Formula	Space group	System	Method	Remark	Result	experiment
rhombohedral Bi	R-3m	-0.75% biaxial strain in the (0001) plane	PBEsol	-	unit-cell parameter a 4.490 Å; unit cell dimension c 11.73 Å; theoretical density 10.17 g/cm³; mean distance to the closest neighbouring atom 3.069 Å; min. Bi–1NN distance 3.069 Å; longest Bi–X distance (X = first-shell neighbor) 3.443 Å	unstrained Bi (R-3m): a = 4.56, c = 11.87 Å (single crystal); unstrained Bi (native bismuth, R-3m): density 9.8 g/cm³
Ga1 In1 S2	P63mc	-	vdW-DF-cx	-	average electron effective mass 0.17 mₑ	-
C2 Ge5 Sn1	P3m1	-	MACE-MPA-0 (machine-learned potential)	doubtful: it includes the strain energy of another functional's geometry	formation enthalpy 1.02 eV per atom	-
Cd1 Hg1 S1 Te1	P3m1	[0001] axis strained uniaxially by +2.4%	Stillinger-Weber (force field)	-	mean atomic volume 29.2 Å³ per atom	-
C1 Mo1 W1	R3m	-	r²SCAN	-	N(E) within ~0.2 eV of E_F 0.458 states/eV per atom; average Fermi velocity 6.081 10⁵ m/s	-
Pt1 Se2	-	sheet	GFN1-xTB (tight binding)	-	minimum optical phonon frequency ω_min at the Γ point (imaginary modes negative) 145.5 cm⁻¹	-
Al2 Mo1	P4/mmm	-	PBEsol	-	mean atomic volume 18.9 Å³ per atom	-
anatase (TiO2)	-	-	PBEsol	-	m_h* (harmonic average over directions) 1.408 mₑ	hole mass 0.8 m_e (anatase, 298 K)
In4S3Se3	P2/m	-	SevenNet-0+D3(BJ) (machine-learned potential)	-	mean atomic volume 24.0 Å³ per atom	-
Fe2 Mn2 N1	Cmmm	-	optB88-vdW	-	N(E) within ~0.2 eV of E_F 1.268 states/eV per atom; spin polarisation near the Fermi level 10.83 %; maximum site-projected spin moment 1.951 Bohr magnetons	-
CoPt2Ni	Cm	-	PBEsol	-	unit-cell parameter a 8.793 Å; unit cell dimension b 2.668 Å; unit cell dimension c 4.505 Å; theoretical density 16.27 g/cm³; mean distance to the closest neighbouring atom 2.568 Å; angle β between the conventional lattice vectors a and c 101.4 degrees	-
K1 O6 Te2	Fd-3m	-	MACE-MPA-0 (machine-learned potential)	-	formation enthalpy -1.35 eV per atom	-
Ge3 Sn1	R3m	biaxially strained by +1% in the (11-20) plane	PBE+D3(BJ)	-	N(E) within ~0.2 eV of E_F 0.072 states/eV per atom; elastic strain energy 1.825 meV per atom; mean biaxial stress (tension positive) 1.099 GPa	-
Cd1 S2 Zn1	P-4m2	+2% strain along [110], no Poisson relaxation	LDA	-	minimum optical phonon frequency ω_min at the Γ point (imaginary modes negative) 66.00 cm⁻¹	-
Be3 Cd3 S1 Se5	P3m1	-	SevenNet-l3i5+D3(BJ) (machine-learned potential)	-	G_Hill 12.90 GPa; Hill Young's modulus E_H 36.05 GPa; second-order elastic constant C11 73.86 GPa; second-order elastic constant C12 40.81 GPa; second-order elastic constant C13 43.12 GPa; second-order elastic constant C33 144.3 GPa	-
K5AgS3	P-62m	-	HSE06	-	calculated bandgap energy 2.09 eV	-
tetragonal PbTiO3	P4mm	at 2.5 GPa	PBEsol	-	ΔV/V_0 -3.267 %	-
S1 Se1 Zr1	-	sheet	PET-OMat-S (machine-learned potential)	-	average two-dimensional elastic modulus E_2D 65.90 N/m	-
F1 In1	-	sheet	HSE06@PBE	-	EA 2.83 eV	-
SnGeC8	R3m	-	GFN1-xTB (tight binding)	-	N(E) within ~0.2 eV of E_F 0.390 states/eV per atom; G_Hill 116.3 GPa; Hill Young's modulus E_H 306.7 GPa; second-order elastic constant C11 524.1 GPa; second-order elastic constant C12 153.7 GPa; second-order elastic constant C13 162.2 GPa	-
Fe1 Li1 O4 P1	I-4	nonmagnetic calculation	r²SCAN	-	mean atomic volume 11.6 Å³ per atom	Fe1 Li1 O4 P1 (Pnma): volume 10.39 Å³/atom (293 K, diffraction)
As4 S3 Te3	R3m	-	PBE+D3(BJ)	-	G_Hill 25.28 GPa; Hill Young's modulus E_H 63.81 GPa; second-order elastic constant C11 104.5 GPa; second-order elastic constant C12 40.16 GPa; second-order elastic constant C13 24.66 GPa; second-order elastic constant C33 49.09 GPa	-
Cs1 Cu1 N2 Ti1	P-4m2	-	PBE	doubtful: it includes the strain energy of another functional's geometry	formation enthalpy -0.51 eV per atom	-
GeSe	-	sheet, -0.8% biaxial strain in its plane	HSE06@PBE	-	EA 3.08 eV	-